Calculated properties

YCu4Al2 (space group I4/mmm), (101) surface, 11.9 Å film
functional: HSE06
theoretical energy band gap: 0.0 eV

ordered Ta₀.₂₅Nb₀.₇₅Sn₂ (space group P422)
functional: HSE06
theoretical energy band gap: 0.0 eV

Ag2Cu3, (101) film, about 8 Å thick, with Ir for the outermost Ag
functional: PBEsol
theoretical energy band gap: 0.0 eV

Sr2GdO4 (space group Pbam)
functional: HSE06
remark: doubtful
theoretical energy band gap: 0.4 eV

CrB-type vanadium monoboride (100), 9.0 Å film
functional: HSE06
theoretical energy band gap: 0.0 eV
experimental value: bulk VB (Cmcm): band gap = 0 eV (metallic, no gap)

AlTi₈Sb₂ (110) (space group C2/m), 11.8 Å film
functional: PBEsol
theoretical energy band gap: 0.0 eV

InTa₃, (110) thin film, about 7 Å thick, with Mg for the outermost In
functional: PBEsol
theoretical energy band gap: 0.0 eV

Pd₈VTi₂ (100) (space group C2/m), 13.1 Å film
functional: r²SCAN
theoretical energy band gap: 0.0 eV

SnSeS (space group Pc)
functional: HSE06+D3(BJ)
theoretical energy band gap: 2.3 eV
experimental value: SnSeS (alloy, P-3m1): band gap = 1.59 eV (nanostructure, diffuse reflectance)

Ga₅MoSc₂ (100) (space group I4mm), 15.3 Å film
functional: HSE06
theoretical energy band gap: 0.0 eV

AgPt (110) (space group P4/nmm), 7.9 Å film
functional: PBEsol
theoretical energy band gap: 0.0 eV

MnSrSb₂ (100) (space group P4/nmm), 8.7 Å film
functional: LDA
remark: not the ground state
theoretical energy band gap: 0.0 eV

Ti₄C₂SSe (space group P-6m2)
functional: r²SCAN
theoretical energy band gap: 0.0 eV

Sr5Se4Te (space group I4/m), (001) surface, 9.4 Å film
functional: HSEsol
theoretical energy band gap: 3.0 eV

Ni₂Ba₃O₆ (101) (space group I4/mmm), 11.4 Å film
functional: HSE06
remark: doubtful
theoretical energy band gap: 0.4 eV

cubic perovskite barium titanate
functional: HSE06
theoretical energy band gap: 3.3 eV
experimental value: band gap = 3.41 eV (thermal gap from high-temperature equilibrium conductivity (above 600 C), conductivity minimum vs PO2)

YPdAs (space group Pnma), (100) surface, 3.5 Å film
functional: HISS+SOC
theoretical energy band gap: 0.5 eV

Cd₂Ge₂As₃P (space group C2)
functional: HSE06
theoretical energy band gap: 0.8 eV

Pd2Te3 (space group R-3c), (10-11) surface, 11.5 Å film
functional: HSE06
theoretical energy band gap: 0.0 eV

GaAgMg₂S₄ (space group I-42m)
functional: HSE06
theoretical energy band gap: 3.3 eV

SnAu₂In₂ (space group P-3m1)
functional: rev-vdW-DF2
theoretical energy band gap: 0.0 eV

CaNi2SiAs (space group I4mm), (100) surface, 6.0 Å film
functional: HSE06
theoretical energy band gap: 0.0 eV

Sn₂Co₂AgNi₃ (space group Pm)
functional: HSE06
theoretical energy band gap: 0.0 eV

BiSnCu₂ (10-10) (space group P-3m1), 3.7 Å film
functional: r²SCAN
theoretical energy band gap: 0.0 eV